| formula | symmetry | system | expt. | functional | remark | result |
|---|---|---|---|---|---|---|
| In3Al2BP3Sb3 | P31m | - | - | DFT-PBEsol | - | mean electron mass 0.10 m_e |
| TiNi3-type Pd3Th | P63/mmc | neutral missing Pd atom (v_Pd) (site 1 of 2), 32 atoms/cell | - | DFT-PBEsol | - | density of states within about 0.4 eV of the Fermi level 0.269 states/eV per atom |
| CrWN2 | R3 | - | - | DFT-PBE | - | density of states within about 0.4 eV of the Fermi level 0.667 states/eV per atom |
| anti-NiAs-type NbN | - | - | - | DFT-PBE | - | density of states within about 0.2 eV of the Fermi level 0.205 states/eV per atom; mean Fermi velocity 4.499 10⁵ m/s |
| (11-20)-oriented hexagonal PbPt surface | - | thickness t = 4.3 Å | - | DFT-PBEsol | - | density of states within about 0.4 eV of the Fermi level 0.423 states/eV per atom |
| SnZn3 | Pmmn | - | - | DFT-PBE | - | energy of formation 0.08 eV/atom |
| famatinite-type Cu3SbSe4 | - | substitutional Si impurity at the Sb site (Si_Sb), 1 in every 4 substituted | - | DFT-PBE | - | lattice constant a 5.669 Å; lattice constant c 11.32 Å; mean distance from the doped site to its 4 nearest neighbours 2.361 Å; change in volume per atom -2.528 % |
| xenotime YPO4 | - | - | volume 11.90 Å³/atom (diffraction) | DFT (LDA) | - | volume 11.5 Å³/atom |
| ordered WS0.25Se1.75 | Pm | - | - | optB86b-vdW | - | theoretical widest gap near the Fermi level 0.974 eV; theoretical gap between filled and empty levels 0.974 eV |
| InAl2P3 | P3m1 | Si substituting for Al (site 2 of 2), 1 in 8 | - | DFT (LDA) | doubtful: the moment doesn't fit the electron count, so bands are partly filled on this k-mesh | net spin moment of the cell 0.524 μB; largest spin moment on one atom 0.149 μB |
| ordered Hf0.75Ti0.25O2 | I-42m | - | - | DFT-PBE | - | energy of formation -3.40 eV/atom |
| GeSiO4 | Cmmm | (010) surface, 12.3 Å film | - | PBE+D3(BJ) | - | theoretical band gap 2.22 eV |
| (010)-oriented MoNb surface | Cmmm | thickness t = 9.1 Å | - | DFT-PBE | - | surface energy 2.47 J/m2 |
| Sn2Ge2Se5S3 | - | sheet | - | LAK | doubtful | ionization energy 6.36 eV |
| ilmenite SnZnO3 | - | - | - | DFT-PBE | - | shear modulus (Hill average) 34.21 GPa; Young's modulus (Hill average) 95.01 GPa; elastic constant C11 264.9 GPa; elastic constant C12 130.4 GPa; elastic constant C13 81.94 GPa; elastic constant C33 194.1 GPa |
| Al2GaInSc8N12 | P-1 | neutral missing Sc atom (v_Sc) (site 1 of 4), 24 atoms/cell | - | DFT (LDA) | doubtful | net spin moment of the cell 0.008 μB; largest spin moment on one atom 0.006 μB |
| AgAsS2 | R-3 | neutral antisite S on the As sublattice (S_As), 24-atom supercell, elemental reference states | - | PET-MAD-S 1.6+D3(BJ) (machine-learned potential) | - | defect formation energy 1.36 eV |
| (11-20)-oriented GaIn2As2Sb surface | P3m1 | thickness t = 6.5 Å | - | DFT-PBE | doubtful: it includes the strain energy of another functional's geometry | surface energy 0.36 J/m2 |
| LiSbO2 | P4mm | sheet, layer count 2 | - | rev-vdW-DF2 | - | cleavage energy 0.22 J/m2 |
| TaHf2C3 | Immm | - | - | DFT-r2SCAN | - | theoretical band gap 0.00 eV |
| CrCuS2 | R3m | - | ordered moment 2.37 μB (for Cr, by neutron diffraction) | DFT-r2SCAN | - | largest spin moment on one atom 2.998 μB |
| vacancy-ordered double perovskite WRb2Cl6 | - | neutral missing W atom (v_W), 36 atoms/cell | - | DFT-PBEsol | doubtful | density of states within about 0.4 eV of the Fermi level 0.446 states/eV per atom |
| (001)-oriented B19 PtMo surface | - | thickness t = 19.7 Å | - | EAM (force field) | - | surface energy 2.08 J/m2 |
| Ge5C | I-4m2 | substitutional Al impurity at the C site (Al_C), 1 in every 5 substituted | - | DFT-r2SCAN | - | lattice constant a 3.810 Å; lattice constant c 16.20 Å; mean distance from the doped site to its 4 nearest neighbours 2.529 Å; change in volume per atom 3.765 % |